First-principles data

optB86b-vdW predicts that GeAl in Cmmm has a mean density of states in a window of roughly ±0.2 eV centred on EF of 0.452 states/eV per atom and an average vF of 13.40 10⁵ m/s. PBEsol predicts that Co2Ag2In3Al3 in Pm (-4.5% biaxial strain in the (001) plane, other dimensions held) (remark: doubtful) has a mean density of states in a window of roughly ±0.2 eV centred on EF of 0.302 states/eV per atom and a strain energy of 62.38 meV atom⁻¹. AM05 predicts that NaMnAs in P4/nmm, tetragonal (remark: not the ground state) has a mean density of states in a window of roughly ±0.2 eV centred on EF of 0.691 states/eV per atom, a near-EF spin polarization of -9.43 % and a max. atomic spin moment ms of 1.952 μB. Experimentally, it has an ordered moment of 4.01 μB (powder, for Mn, 14 K, neutron diffraction). PBEsol predicts that La2NiSiO6 in P4/mmm, tetragonal (external pressure of 3 GPa) (remark: not the ground state) has a mean density of states in a window of roughly ±0.2 eV centred on EF of 0.154 states/eV per atom, a near-EF spin polarization of -57.95 % and a max. atomic spin moment ms of 0.410 μB.